N12 run on InGa4Bi [F-43m], Tl substituting for Ga, 25% Tl finished: density of states within about 0.4 eV of the Fermi level = 0.459 states/eV per atom
HSE06 hybrid DFT run on DyAgCu4 [I-4m2] finished: computed band gap = 0.00 eV
r2SCAN meta-GGA run on Ir5Pd [P-3m1], Pt substituting for Pd, 25% Pt finished: lattice constant a = 2.731 Å, lattice constant c = 13.37 Å, mean distance from the doped site to its 12 nearest neighbours = 2.746 Å, change in volume per atom = 0.075 %
r2SCAN meta-GGA run on Mo3VS6Se2 [P3m1] finished: density of states within about 0.4 eV of the Fermi level = 0.125 states/eV per atom, spin polarisation near the Fermi level = -40.70 %, largest spin moment on one atom = 0.944 μB
DD-PBE0 run on Th3N4 [R-3m], neutral nitrogen interstitial (N_i), 28-atom cell finished: computed widest gap near the Fermi level = 1.644 eV, computed gap between filled and empty levels = 0.000 eV, net spin moment of the cell = 1 μB, largest spin moment on one atom = 0.199 μB; vs measured: undoped Th3N4 (R-3m): band gap = 1.7 eV
DFT-LDA run on Ti3Ta3Ge4 [C2] finished: density of states within about 0.4 eV of the Fermi level = 0.409 states/eV per atom
MACE-MPA-0 (machine-learned potential) run on PbTi2SnO6 [Amm2] (remark: doubtful: it relaxed to a cell whose proportions differ from the given one's by over 8%) finished: volume = 14.5 Å³/atom
DFT (PBEsol) run on Sc2AgAuSn2S8 [Imm2] finished: energy of formation = -0.89 eV/atom
HISS run on Zr3NbS8 [R-3m] finished: density of states within about 0.4 eV of the Fermi level = 0.305 states/eV per atom
DD-r²SCANH run on Sr3Zr2PbO9 [P-3m1] finished: computed band gap = 5.76 eV
PET-OMat-S (machine-learned potential) run on AlBAs2 [R3m], neutral As-on-Al antisite (site 2 of 2), 72-atom cell, from the pure elements finished: defect formation energy = 1.84 eV
WC run on La2Pd6P, (0001) film, about 11 Å thick (on the ordered crystal's own axes), with Cu for the outermost Pd finished: work function = 3.62 eV